Simulation summary

Ce2 O6 Zr1 (P-3m1)
functional: r2SCAN+rVV10
remark: doubtful: it includes the strain energy of another functional's geometry
energy of formation: -3.80 eV/atom

D022 TaAl3
functional: revTPSS
remark: doubtful: it includes the strain energy of another functional's geometry
energy of formation: -0.32 eV/atom
experimental value: formation enthalpy = -95.3 kJ/mol (298 K, Knudsen effusion mass spectrometry)

Al2 O3 (R3m), +0.75% biaxial strain parallel to (0001)
functional: rigid-ion Morse (force field)
volume: 8.9 Å³/atom
experimental value: unstrained Al2 O3 (R-3c): volume = 8.50 Å³/atom (diffraction)

As3 B1 In2 (P3m1), +3% biaxial strain parallel to (0001), zero out-of-plane strain
functional: DFT (PBE)
remark: doubtful
energy relative to the unstrained cell: 15.58 meV/atom

ordered Mg0.5Zn0.5O (R-3m), uniaxial [0001] strain of -3%
functional: DFT (PBEsol)
lattice constant a: 3.030 Å
lattice constant c: 14.18 Å
density: 5.376 g/cm³
mean distance to the nearest neighbour: 2.102 Å
shortest distance from O to its first shell of neighbours: 2.093 Å
longest distance from O to its first shell of neighbours: 2.129 Å

As4 Ba1 Fe4 K1 (C2/m), +0.75% biaxial strain parallel to (100)
functional: DFT (PBEsol)
lattice constant a: 13.48 Å
lattice constant b: 3.851 Å
lattice constant c: 7.656 Å
density: 6.089 g/cm³
mean distance to the nearest neighbour: 2.509 Å
shortest distance from As to its first shell of neighbours: 2.295 Å

2H-PbI2 (P-3m1), -2.4% biaxial strain parallel to (0001)
functional: GW (G0W0 from PBE)
calculated band gap: 3.04 eV
experimental value: unstrained PbI2 (P-3m1): band gap = 2.34 eV (298 K)

S2 Ti1 (P-3m1), uniaxial [11-20] strain of +0.75%
functional: GFN1-xTB (tight binding)
remark: doubtful: it relaxed to a cell whose proportions differ from the given one's by over 8%
calculated band gap: 0.00 eV
experimental value: unstrained S2 Ti1 (C6, P-3m1): optical gap = 0.7 eV (298 K, Ti1+xS2, x near 0)

Al1 Ga2 Lu1 O6 (Cm)
functional: PBE+D3(BJ)
remark: doubtful
hole mass (harmonic mean over directions): 2.818 m_e

Hf1 O6 Pb2 Ti1 (Pmm2)
functional: rVV10+U
mean electron mass: 0.32 m_e

O5 Sb1 Ta1 (Pm), ε = +3.6% along [010], all other strain components zero
functional: GLLB-SC
calculated smallest direct gap: 2.758 eV

Ge2 N2 O1 (Cmc21), pressure: 4 GPa
functional: SCAN
calculated band gap: 3.34 eV